First-principles data

| formula | space group | system | theory | remark | mean atomic volume [Å3/atom] | experimental value |
|---|---|---|---|---|---|---|
| Ti6NiAl | Pm-3 | +0.5% (001) biaxial strain | PET-OMAD-S (machine-learned potential) | - | 15.3 | - |
| SrMnIrAs2 | F222 | under uniaxial strain of -0.8% in the [001] direction | SevenNet-l3i5 (machine-learned potential) | - | 20.1 | - |
| TiWMoCo | Imm2 | under uniaxial strain of +0.5% in the [010] direction | PET-OMat-S (machine-learned potential) | - | 14.8 | - |
| ZrPt4Au4 | I4/mmm | - | EAM (force field) | - | 17.0 | - |
| ordered TaW0.25Mo0.75 | Pmmm | - | MACE-MPA-0 (machine-learned potential) | - | 16.9 | - |
| Mg3TaO4 | Cmmm | - | SevenNet-0 (machine-learned potential) | - | 10.2 | - |
| NbNi4Al | F-43m | - | PBEsol | - | 12.1 | - |
| Sc4PdPt2Ga | R-3m | under uniaxial strain of -0.75% in the [0001] direction | SevenNet-0 (machine-learned potential) | - | 18.4 | - |
| Lu2SiSe | R-3m | - | PBEsol | - | 22.1 | - |
| Zr3Te2 | I4/mmm | -3% (001) biaxial strain | rev-vdW-DF2 | - | 24.2 | - |
| C20H12F2N4O4 | C2/c | - | rVV10 | - | 9.9 | - |
| Co3GaC | Pm-3m | - | r2SCAN | - | 10.1 | - |
| Ni2PbGa2 | P63/mmc | - | HSE06 | - | 16.5 | - |
| La2Mn2O5 | Pbam | - | SevenNet-0 (machine-learned potential) | - | 14.9 | - |
| NaInS2 | I-42d | - | PET-OMat-S (machine-learned potential) | - | 27.6 | NaInS2 (R-3m): volume 20.76 Å³/atom (diffraction) |
| Cs2CrClBr5 | I4mm | +2.4% (001) biaxial strain | SOGGA | - | 31.6 | - |
| NaTbSe2 | R-3m | -1.5% (11-20) biaxial strain | PBEsol | - | 24.6 | - |
| Zr3MoRu2Si3 | Amm2 | under uniaxial strain of -0.5% in the [001] direction | r2SCAN | - | 16.1 | - |
| Ag5Si | C2/m | - | r2SCAN | - | 16.9 | - |
| Pb4HgSeTe4 | I4mm | - | r2SCAN+rVV10 | - | 31.9 | - |
| TaNbVN3 | P3m1 | - | r2SCAN | - | 10.1 | - |
| Zr2RuCo | R-3m | - | PBEsol | not the ground state | 16.3 | - |
| CdSnBr6 | R-3 | - | r2SCAN | - | 30.1 | - |
| In6AlP5Sb2 | R3m | +2.4% (0001) biaxial strain | MS-B86bl | - | 28.9 | - |